First-principles data

When BiSb3S4Te2 (Cm, no. 8) (uniaxially strained by +2% along [010], zero transverse strain) is calculated with HISS, the calculated minimum direct energy gap is 1.069 eV.
When Ba2RuTaO6 (Fm-3m, no. 225) is calculated with PET-OMat-S (machine-learned potential), the average volume per atom is 14 Å^3/atom.
We ran AM05 on Ti2Bi (I4/mmm, no. 139) and found that its average DOS within approximately ±0.2 eV of the Fermi level is 1.240 states/eV per atom.
We ran MACE-MPA-0 (machine-learned potential) on CdHg2MgS4 (Cm, no. 8) and found that its bulk modulus K is 50 GPa.
We ran HSE06 on MgAgInTe3 (Cm, no. 8) (remark: without LO-TO splitting) and found that its top zone-centre optical mode is 257 cm^-1.
Measurements on CoPt (P4/mmm) find a volume of 13.34 Å³/atom (diffraction). We ran SevenNet-0 (machine-learned potential) on CoPt (P4/nmm, no. 129) and found that its average volume per atom is 14 Å^3/atom.
We ran PET-OMAD-S (machine-learned potential) on CaMg3Sc2Ag6 (I4mm) and found that its average volume per atom is 19 Å^3/atom.
We ran HSE06 on W3S8O (Cmmm, no. 65) (at 8 gigapascals) and found that its average DOS within approximately ±0.4 eV of the Fermi level is 0.348 states/eV per atom.
We ran WC on Pt10GaSn (P-1, no. 2) and found that its average DOS within approximately ±0.4 eV of the Fermi level is 0.855 states/eV per atom.
We ran MACE-MPA-0+D3(BJ) (machine-learned potential) on CdZn4S2Te3 (R3m, no. 160) (remark: without LO-TO splitting) and found that its top zone-centre optical mode is 298 cm^-1.
In the lab, ZnCN2 (I-42d) shows a volume of 13.16 Å³/atom (293 K, diffraction). When zinc carbodiimide (ZnCN2) (I-42d, no. 122) is calculated with r2SCANh, the average volume per atom is 13 Å^3/atom.
When Y2N (R-3m) is calculated with LDA, the average DOS within approximately ±0.2 eV of the Fermi level is 1.049 states/eV per atom.
When TiMo2Pt (P42/mmc) is calculated with MACE-MPA-0 (machine-learned potential), the bulk modulus K is 244 GPa.
We ran HSE12s on Ag2ZnGa2 (P-3m1, no. 164) and found that its average volume per atom is 18 Å^3/atom.
When wolframite-type scandium orthoniobate is calculated with BLYP, the average volume per atom is 12 Å^3/atom.
We ran LDA on Hf2CuIn (P4/mmm, no. 123) and found that its average volume per atom is 18 Å^3/atom.
When InGa2N3 (Imm2) (+2% biaxial strain in the (100) plane) is calculated with GAM, the average volume per atom is 14 Å^3/atom.
Measurements on Cu2InGaTe4 (alloy, I-42d) find a band gap of 1.27 eV (film, optical absorption). We ran r2SCANh on Cu2InGaTe4 (I-42m, no. 121) and found that its calculated minimum direct energy gap is 0.847 eV.
When SrPbSO6 (P312) is calculated with r²SCAN, the lowest Γ-point phonon frequency excluding acoustic modes (imaginary reported as negative) is 64.61 cm^-1, the average high-frequency dielectric constant is 3.893, the directionally averaged long-wavelength refractive index is 1.973 and the Δn (n_e − n_o) is -0.364.
We ran PBEsol on NbTi3Sb2P2 (P3m1, no. 156) and found that its elastic modulus C33 is 203.8 GPa, its elastic modulus C44 is 127.7 GPa, its VRH Poisson's ratio is 0.249, its longitudinal sound velocity v_l (polycrystalline) is 6.125 km/s, its transverse sound velocity v_t of the polycrystalline aggregate is 3.543 km/s and its Debye temperature Θ_D from the average sound velocity is 449.6 K.
When LaPd2Al (Pmmn, no. 59) is calculated with N12, the average volume per atom is 21 Å^3/atom.
We ran r²SCAN on iron digermanide (FeGe2) (P42/mnm, no. 136) and found that its lowest Γ-point phonon frequency excluding acoustic modes (imaginary reported as negative) is 80.21 cm^-1.
When SrMoF6 (P312, no. 149) (biaxial ε_∥ = +1.6%, (11-20) plane) is calculated with PET-OMat-S (machine-learned potential), the lowest Γ-point phonon frequency excluding acoustic modes (imaginary reported as negative) is 51.01 cm^-1.
We ran WC on ZrMo3C2N2 (Pmmm, no. 47) and found that its average DOS within approximately ±0.2 eV of the Fermi level is 0.659 states/eV per atom.